Computed values

compound & symmetry & system & theory & remark & magnetic moment per atom [μ_B/atom] & observed \\
\hline
ErNbAl4 & F-43m & - & PBEsol+U & - & 0.50 & - \\
θ-MnN & - & +1.5% [110] uniaxial strain & HSE06 & - & 0.00 & - \\
CuAgMnSnSe4 & I-4, no. 82 & keeping the CuAgHgSnSe4 lattice & r2SCAN & - & 0.62 & - \\
LaFeF6 & Fm-3m & +1.6% biaxial strain in the (110) plane, other dimensions held & r2SCAN & - & 0.62 & - \\
MnGaGe & P4/nmm & - & HSE06 & - & 1.27 & saturation moment per atom 0.5533 μB (4.2 K, saturation magnetization) \\
ScMnNiPt & F-43m, no. 216 & keeping the ScMnRhPt lattice & rMS-RPBEl & - & 1.22 & - \\
Mo2MnVPt4 & Cmmm & - & PBEsol & - & 0.28 & - \\
TiAg2 & Cmcm, no. 63 & - & PBEsol & not the ground state & 0.18 & - \\
VPd2Al & Fm-3m & - & r2SCAN & not the ground state & 0.59 & - \\
NaCrTiS4 & Cm, no. 8 & - & HLE17 & - & 0.43 & - \\
CrTiCN & R3m, no. 160 & P = 7.5 GPa & r2SCAN+rVV10 & - & 0.61 & - \\
NiIr3 & Pm-3m, no. 221 & - & HSE12s & doubtful & 0.82 & - \\